DFT results

formula; space group; case; theory; remark; result; measured
orthorhombic ordered Si0.5Ge0.5; Imm2; -; HSE06 hybrid DFT; -; calculated smallest direct gap 1.796 eV; -
monoclinic AlGaInN3; Cc; -; DFT (PBEsol); -; mean electron mass 0.16 electron masses; -
cubic TlFeCo2; Fm-3m; -; r²SCAN+rVV10; doubtful; "density of states within about 0.2 eV of the Fermi level 0.615 states/eV per atom; spin polarisation near the Fermi level -46.98 %"; -
orthorhombic InB7N8; Cmm2; -; PET-OMat-S+D3(BJ) (machine-learned potential); -; energy of formation -0.8 eV per atom; -
tetragonal B2S2Te; I41md; -; DFT (PBEsol); -; mean electron mass 0.89 electron masses; -
ZrNbRu2Si2; Pm; at 2 GPa; vdW-DF-C09; -; density of states within about 0.4 eV of the Fermi level 0.620 states/eV per atom; -
tetragonal WTiNa2O6; P4/mmm; -; WC; -; energy of formation -2.6 eV per atom; -
demicheleite-(Cl) (bismuth sulfide chloride); Pnma; uniaxial strain ε = -1.5% along [010]; PBEsol+D3(BJ); -; hole mass (harmonic mean over directions) 0.676 m_e; -
Rb2CsScF6; I4/m; -; r2SCAN meta-GGA; -; energy of formation -3.5 eV per atom; -
hcp Au; P63/mmc; -; EAM (force field); -; volume 17 Å³ per atom; volume = 17.77 Å³/atom (diffraction)
monoclinic ordered GeS0.5Te0.5; Cm; uniaxial strain ε = -2.4% along [100]; rev-vdW-DF2; -; "energy relative to the unstrained cell 1.590 meV/atom; uniaxial stress, positive in tension -0.873 GPa"; -
Ta4BC; P4/nbm; -; DFT (PBEsol); -; volume 13 Å³ per atom; -